HSE06@PBE predicts that AlGaO3 (R32, rhombohedral) (+1.5% biaxial strain in the (0001) plane, other dimensions held) has a calculated Eg (direct) of 5.519 eV. Experimentally, AlGaO3 (alloy, R-3c) has a band gap of 6.45 eV (film, XPS energy-loss onset).

HSE03 predicts that a 2D slab of Sn2ZrS6 has a calculated Eg (direct) of 2.048 eV.

HSE06 gives brownmillerite In2Sr2O5 (Ima2, orthorhombic) (-3% uniaxial strain along [001]) a calculated Eg (direct) of 2.138 eV.

HSE03 predicts that Al2GaSb3 (P3m1, trigonal) has a calculated Eg (direct) of 1.100 eV.

HSE06@PBE gives SnSi2S6 (C2, monoclinic) a calculated Eg (direct) of 2.573 eV.

GW (G0W0 from PBE) predicts that ordered AsSbSe0.5Te2.5 (Pm, monoclinic) (remark: doubtful: the k-points may have missed a band edge, or a crossing of bands) has a calculated Eg (direct) of 0.295 eV.

HSE06@PBE predicts that ordered In0.5Al0.25Ga0.25N (Cm, monoclinic) (+1% biaxial strain in the (100) plane) has a calculated Eg (direct) of 1.797 eV.

HSE06@PBE predicts that gallium phosphide (R-3m, rhombohedral) (+2% biaxial strain in the (11-20) plane, other dimensions held) has a calculated Eg (direct) of 1.876 eV. Experimentally, unstrained GaP (F-43m) has a smallest direct gap of 2.77 eV (298 K, spectroscopic ellipsometry).

MS2 gives cubic barium titanate (Pm-3m, cubic) (-1% biaxial strain in the (001) plane) a calculated Eg (direct) of 2.224 eV. As measured, unstrained BaTiO3 (Pm-3m) has a band gap of 3.41 eV (thermal gap from high-temperature equilibrium conductivity (above 600 C), conductivity minimum vs PO2).

LDA gives gallium oxide (R3m, rhombohedral) a calculated Eg (direct) of 1.897 eV. Measurements on Ga2O3 (β, C2/m) find a smallest direct gap of 4.9 eV (ARPES).

r2SCAN gives ordered Si0.5Sn0.5 (C2/c, monoclinic) (-0.5% biaxial strain in the (001) plane) a calculated Eg (direct) of 0.653 eV.

LDA gives tetragonal rutile tin dioxide (-3% uniaxial strain along [001]) a calculated Eg (direct) of 1.303 eV. When unstrained SnO2 (P42/mnm) is measured, the band gap is 3.6 eV (300 K, optical).

PBE0@PBE gives cubic hafnium oxide (Fm-3m, cubic) a calculated Eg (direct) of 6.356 eV. In experiments on HfO2 (phase not stated), the smallest direct gap is 5.9 eV.

HSE06 gives Al3PSb2 (P3m1, trigonal) (on the lattice of Ga3PSb2) a calculated Eg (direct) of 1.027 eV.

PW91 gives C2Si (P3m1, trigonal) a calculated Eg (direct) of 2.893 eV.

PBE gives Pb5SSe4 (Immm) a calculated Eg (direct) of 0.444 eV.